Simulation summary

| Crystal | Symmetry | System | Method | Average volume per atom [Å³ per atom] | measured |
|---|---|---|---|---|---|
| wurtzite InP | P63mc | - | DFT-PBE | 26.4 | InP (F-43m): volume 25.03 Å³/atom (diffraction) |
| TiTaRuCo5 | Pmm2 | +1% biaxial strain in the (100) plane | MACE-MPA-0 (machine-learned potential) | 12.5 | - |
| In4SeS3 | P1 | +0.75% biaxial strain in the (001) plane | PBE+D3(BJ) | 24.2 | - |
| rhombohedral GaYN2 | R-3m | - | DFT-PBE | 12.3 | - |
| cubic perovskite MoCaO3 | - | 2 GPa | DFT (LDA) | 11.6 | MoCaO3 (Pnma) at ambient pressure: volume 11.84 Å³/atom (diffraction) |
| triclinic TiGe2S2O4 | P1 | - | PBE+U | 18.2 | - |
| SiGe | Pmma | - | PET-OMat-S (machine-learned potential) | 21.9 | - |
| tetragonal Ni3Fe2Mn | P4/mmm | - | DFT-PBEsol | 10.7 | - |
| tetragonal AlTlHfAs2 | P-4m2 | - | DFT-PBE | 28.0 | - |
| rhombohedral elemental silver | R-3m | -1.5% uniaxial strain parallel to [1-100] | PET-OMAD-S (machine-learned potential) | 16.5 | unstrained Ag (Fm-3m): volume 16.87 Å³/atom (diffraction) |
| monoclinic Mo3TiC4 | C2/m | under biaxial strain of +1% in the (001) plane | PET-OMAD-S (machine-learned potential) | 10.2 | - |
| SrHfO3 | P4/mbm | -4.5% biaxial strain in the (110) plane | DFT-PBEsol | 12.7 | - |
| monoclinic Cu7InO4 | C2/m | +0.5% uniaxial strain parallel to [001] | MACE-MPA-0+D3(BJ) (machine-learned potential) | 13.8 | - |
| orthorhombic stannous oxide | Cmce | initial space group Cmc21 | PBE+D3(BJ) | 17.6 | SnO (P4/nmm): volume 18.13 Å³/atom (296 K, diffraction) |
| CuPt-ordered InGaAs2 | R3m | -1.5% biaxial strain in the (0001) plane | DFT-PBEsol | 25.0 | - |
| orthorhombic NiCoFe | Amm2 | - | MACE-MPA-0 (machine-learned potential) | 11.4 | - |
| trigonal NaK2Cl3 | P-3m1 | - | DFT-PBE | 28.8 | - |
| tetragonal WZrTe8 | P422 | - | PET-MAD-S 1.6 (machine-learned potential) | 30.8 | - |
| rhombohedral Al2GaInO6 | R3 | 4 GPa | PET-OMat-S (machine-learned potential) | 9.9 | - |
| orthorhombic indium(I) iodide | Cmcm | -1.6% uniaxial strain parallel to [010] | PET-OMat-S+D3(BJ) (machine-learned potential) | 35.5 | unstrained InI (Cmcm): volume 37.20 Å³/atom (diffraction) |
| tetragonal NiCs2O2 | I4/mmm | under biaxial strain of -1.6% in the (001) plane | DFT-PBEsol | 24.9 | - |
| tetragonal SnHfS4 | P-4m2 | 1.5 GPa | DFT-PBEsol | 20.4 | - |
| trigonal PbZrSr2S6 | P-3m1 | 4.5 GPa | DFT-PBEsol | 22.0 | - |
| fluorite-type MgF2 | Fm-3m | - | PET-MAD-S 1.6 (machine-learned potential) | 9.9 | MgF2 (P42/mnm): volume 10.73 Å³/atom (diffraction) |